DFT results

When the (110) surface of GeO4Sn (I41md) (9.2 Å thick) is calculated with PBEsol, the calculated band gap is 1.71 eV.

When Pt3Ge4 (C2/m) is calculated with PBEsol, the calculated band gap is 0.00 eV.

We ran r2SCAN on the (100) surface of RbNaSe (P4/nmm) (7.2 Å film) and found that its calculated band gap is 2.01 eV.

When Sc3SeS2 (C2/m) is calculated with HSE06, the calculated band gap is 0.00 eV.

We ran HSE06 on the (101) surface of ε-dititanium nitride (10.2 Å thick) and found that its calculated band gap is 0.00 eV.

We ran HSE06 on the (11-20) surface of O6RuTeTl (P312) (10.5 Å thick) and found that its calculated band gap is 0.00 eV.

When a freestanding sheet of Hf2Se3TaTe3 (Cm) (2-layer slab) is calculated with HSE06+D3(BJ), the calculated band gap is 0.00 eV.

When a (010) film of Ba2PtAuAl4 (about 8 Å thick (on the ordered crystal's own axes), with Sn for the outermost Al) is calculated with HSE06, the calculated band gap is 0.00 eV.

We ran WC on the (101) surface of Bi2CaF8 (I4/mmm) (10.0 Å thick) and found that its calculated band gap is 4.25 eV.

When GePtRu3Si3 (P4mm) is calculated with HSE06, the calculated band gap is 0.00 eV.

We ran HSEsol on La2CSe (R-3m) and found that its calculated band gap is 0.32 eV.

We ran DD-RSH-CAM on AlGaMgS2Se2 (P1) and found that its calculated band gap is 4.10 eV.

When the (11-20) surface of Cd3MgS2Se2 (R3m) (6.3 Å thick) is calculated with HSE03, the calculated band gap is 2.56 eV.

We ran HSE12s on the (110) surface of CaSiSr (F-43m) (12.9 Å thick) and found that its calculated band gap is 0.56 eV.

We ran HSEsol on the (100) surface of CaAuAl (P4/nmm) (19.3 Å film) and found that its calculated band gap is 0.00 eV.

We ran PBEsol on AlCaMgZn2 (I-4m2) and found that its calculated band gap is 0.00 eV.

We ran HSE12s on Au2In (I4/mcm) and found that its calculated band gap is 0.00 eV.

We ran HSE12 on AlBa2PSi (P21/m) and found that its calculated band gap is 0.83 eV.

When the (10-11) surface of AlB2-type zirconium boride (12.9 Å thick) is calculated with HSE06, the calculated band gap is 0.00 eV.

We ran HSE06+D3(BJ) on a freestanding sheet of scandium(I) chloride (R-3m) (2-layer slab) and found that its calculated band gap is 0.00 eV.

We ran r2SCAN on the (10-10) surface of AlTi2 (P-62m) (13.0 Å thick) and found that its calculated band gap is 0.00 eV.

When the (110) surface of AlAu2Sc (Fm-3m) (11.5 Å thick) is calculated with HSE06, the calculated band gap is 0.00 eV. As measured, bulk AlAu2Sc (Fm-3m) has a band gap of 0 eV (a metal, no gap).

When Au3Cr3Pt2 (Cmmm) is calculated with HSE06 (remark: not the ground state), the calculated band gap is 0.00 eV.

When Ge2NbSc2Ta (P-4m2) is calculated with PBEsol, the calculated band gap is 0.00 eV.